Q: What does r²SCAN give for hexagonal Al₆ZnNi₂Y (No. 191)?
A: The magnetization M is 0.00 Bohr magnetons per atom.

Q: What does r2SCAN+rVV10 give for NaPdF6 (R-3)?
A: The ρ is 3.89 g/cm3, the decomposition energy (negative if stable) is -11 meV/atom, the E_coh per atom is 3.10 eV/atom and the total density of states (TDOS) at E_F is 0.67 per eV per atom.

Task: estimate the HSE06 result for cubic In₂CaSe₄ (No. 227).
Answer: computed VBM–CBM gap 1.84 eV

Q: What does RPBE against the same mixture give for tetragonal Sn₂Ca₂Si₃O₁₂ (No. 142) (compare: mixture)?
A: The E_RPBE(compound) − E_RPBE(competing-phase mixture) is 58 meV/atom.

Task: estimate the r²SCAN result for RbMnFeS3 (C2/m).
Answer: atomic volume 25.0 A^3/atom

Task: estimate the r²SCAN result for β-SnSe (Cmcm).
Answer: ρ 6.00 g/cm3, decomposition energy (negative if stable) 25 meV/atom and E_coh per atom 3.32 eV/atom
As measured, SnSe (Pnma) has a cohesive energy of 619 kJ/mol (heats of formation). As measured, SnSe (orthorhombic, Pnma) has a density of 6.179 g/cm³ (300 K).

Q: What does r2SCAN+D4 give for orthorhombic Sb₂OS₂ (No. 62)?
A: The atomic volume is 24.1 A^3/atom.
As measured, Sb2OS2 (P-1) has a volume of 21.36 Å³/atom (diffraction).

Task: estimate the r²SCAN result for monoclinic YNa₃Br₆ (No. 14).
Answer: atomic volume 29.6 A^3/atom

Q: What does r²SCAN give for monoclinic MoP₃ (No. 11) (ISPIN = 1)?
A: The atomic volume is 16.5 A^3/atom.

Task: estimate the r²SCAN result for ZrMnP (P-62m).
Answer: ρ 6.41 g/cm3, E_coh per atom 5.17 eV/atom and total density of states (TDOS) at E_F 0.492 per eV per atom

Task: estimate the r²SCAN result for VReSi2As2 (P21/m) (no spin).
Answer: atomic volume 15.3 A^3/atom

Task: estimate the r2SCAN+rVV10 result for monoclinic PdRb₂Se₄ (No. 12) (remark: the crystal is unstable).
Answer: energy liberated on incorporation of O₂ 3.46 eV per molecule